Simulation summary

Calculations on HfCu4Zn (#216) (uniaxial ε_[110] = -1.5%, ε⊥ = 0) with DFT-LDA yield a DOS within ~0.2 eV of EF of 0.194 states/eV per atom.
With vdW-DF-cx, we obtain for chromium monoboride (CrB) (#194) a volume of 9.0 Å³ per atom. When CrB (Cmcm) is measured, the volume is 8.50 Å³/atom (diffraction).
Calculations on Hf3Sb2 (#166) with DFT (PBEsol) yield a theoretical VBM–CBM gap of 0.00 eV.
Calculations on In2ScB2N5 (#8) (lattice fixed to that of In2AlB2N5) with r2SCAN meta-GGA yield a theoretical VBM–CBM gap of 1.89 eV.
With HSE06 hybrid DFT, we obtain for Al5Ga3N6Sb2 (Cm) (remark: doubtful: it includes the strain energy of another functional's geometry) a ΔEf of -0.41 eV per atom.
Calculations on NiZnAs (#216) with optB88-vdW yield a compression modulus of 108 GPa.
With PET-OMat-S (machine-learned potential), we obtain for KGeP (#160) (remark: without LO-TO splitting) a highest-frequency Γ mode without LO–TO splitting of 342 cm⁻¹.
With rVV10, we obtain for MnPt2PdCo2 (#99) an orbital moment m_orb of the most strongly magnetic element of 0.014 μB, an isotropic Poisson ratio (VRH) of 0.309, a longitudinal sound velocity vl (polycrystalline) of 4.260 km/s, a transverse wave speed cT in a polycrystalline solid of 2.241 km/s and a Debye temperature from elastic constants of 310.0 K.
Calculations on FeTeCl7 (P1) (at 2 GPa) with r²SCAN+D3(BJ) yield a magnetic moment per atom of 0.56 μB/atom.
With HSE06 hybrid DFT, we obtain for Cu2HgGeSe3Te (#8) (uniaxial ε_[010] = +3.6%, ε⊥ = 0) (remark: doubtful) a theoretical VBM–CBM gap of 0.29 eV.
With DFT (PBEsol), we obtain for SbB3N2P2 (#156) a DOS within ~0.2 eV of EF of 0.144 states/eV per atom.
With optPBE-vdW, we obtain for Pd12AuSn3 (#123) (remark: doubtful: the average over energy may be far from the value at the Fermi level itself, and can even change the other way) a DOS within ~0.4 eV of EF of 0.707 states/eV per atom.